formula; symmetry; case; method; result; measured
Zr2NbN3; P-3m1; -; PBE; density of states within about 0.2 eV of the Fermi energy 0.368 states/eV per atom; -
hcp Mg; P63/mmc; -2% biaxial strain in the (0001) plane; PBEsol; atomic volume 21.8 Å^3/atom; unstrained Mg (P63/mmc): volume 23.79 Å³/atom (diffraction)